At the r2SCAN level, TiTaW2 (P4/mmm) shows an electronic DOS in a window of about ±0.2 eV centered on the Fermi energy of 1.186 states/eV per atom, an average Fermi velocity of 4.923 10⁵ m/s, a Hill shear modulus of 65.14 GPa, a Young's modulus (Voigt–Reuss–Hill average) of 178.5 GPa, an elastic stiffness c11 of 315.8 GPa and an elastic stiffness c12 of 178.5 GPa.
According to PBE, zinc-blende beryllium sulphide (F4̄3m, #216) has a hole effective mass m_h* harmonically averaged over directions of 0.468 m0, a Hill shear modulus of 66.43 GPa, a Young's modulus (Voigt–Reuss–Hill average) of 161.1 GPa, an elastic stiffness c11 of 157.6 GPa and an elastic stiffness c12 of 61.28 GPa.
At the PBEsol level, rock-salt SrSe (Fm-3m) (-3.6% biaxial strain in the (001) plane) (remark: without LO-TO splitting) shows a highest-frequency Γ mode without LO–TO splitting of 175 cm-1. Measurements on unstrained SrSe (Fm-3m) find a zone-centre TO phonon of 141 cm⁻¹.
According to PET-MAD-S 1.6+D3(BJ) (machine-learned potential), rock-salt lithium chloride (Fm3̄m, #225) (at a pressure of 2 GPa) has a V/N of 15 Å3/atom. When LiCl (Fm-3m) at ambient pressure is measured, the volume is 17.00 Å³/atom (diffraction).
At the PBEsol level, zinc-blende gallium(III) arsenide (at a pressure of 2 GPa) shows an average lattice thermal conductivity at 300 K of 38.74 W/(m K) and an average κ_L at 300 K (isotopically pure) of 39.70 W/(m K). In experiments on GaAs (F-43m) at ambient pressure, the thermal conductivity is 45 W/(m K) (300 K).
At the PET-OMAD-S (machine-learned potential) level, otavite (cadmium carbonate) (R3̄c, #167) (remark: without LO-TO splitting) shows a highest-frequency Γ mode without LO–TO splitting of 1378 cm-1. As measured, CdCO3 (R-3c) has a highest zone-centre phonon of 1393 cm⁻¹ (powder, Raman at ambient conditions).
According to PBEsol, rock-salt calcium telluride (Fm3̄m, #225) (under biaxial strain of +2% in the (001) plane, other dimensions fixed) has a mean nearest-neighbour distance of 3.146 Å, a smallest first-neighbour distance of tellurium of 3.146 Å and a first-shell Te bond distance (max.) of 3.209 Å.
At the LDA level, Co₂ZrSi₂ (I4/mmm, #139) shows an electronic DOS in a window of about ±0.2 eV centered on the Fermi energy of 0.509 states/eV per atom.